Simulation summary

- SnGe$_{3}$Se$_{4}$ in #221: GGA-PBEsol D$_{calc}$ 5.921 g cm⁻³, ⟨d$_{NN}$⟩ 2.839 Å, cell length a 5.677 Å, Ge–neighbour distance averaged over the 6 closest atoms 2.839 Å
- ZrHfGe$_{2}$O$_{8}$ in #82, V$_\text{Ge}^{×}$ defect (site 2 of 2), 24-atom supercell: GGA-PBE (remark: doubtful) maximum atom-resolved spin moment 0.430 μB
- MgPbLi$_{2}$P$_{2}$O$_{8}$ in #147: HSE06@PBE computed largest E$_{g}$ near the Fermi energy 6.478 eV, computed ε(lowest unoccupied) − ε(highest occupied) 6.478 eV
- tantalum tungsten molybdenum phosphide (TaWMo$_{3}$P$_{5}$) in #156, Mo$_\text{P}^{×}$ defect (site 4 of 5), supercell size: 30 atoms, reference: pure elements: DFT-LDA formation enthalpy 4.81 eV
- titanium palladium silicide (TiPdSi$_{2}$) in #31, (1 0 0)-oriented surface, d$_{slab}$ = 5.9 Å: r2SCAN+rVV10 electronic density of states near the Fermi level (within about 0.2 eV) 0.614 states/eV per atom
- monoclinic InSe in C2/m, sheet, 2 layers: DFT-LDA E$_{vac}$ − E$_{CBM}$ 4.14 eV [measured: InSe (layered, R3m): electron affinity = 4.45 eV (few layers)]
- HfTa2Si6 in C222, (001) surface, 19.9 Å film: PET-OMAD-S (machine-learned potential) γ$_{surf}$ 2.28 J m-2
- rutile SnO$_{2}$ in #136, (0 0 1)-oriented surface, d$_{slab}$ = 8.0 Å: HSEsol VBM depth below vacuum 7.75 eV [measured: SnO2 (P42/mnm): ionisation energy = 7.9 eV]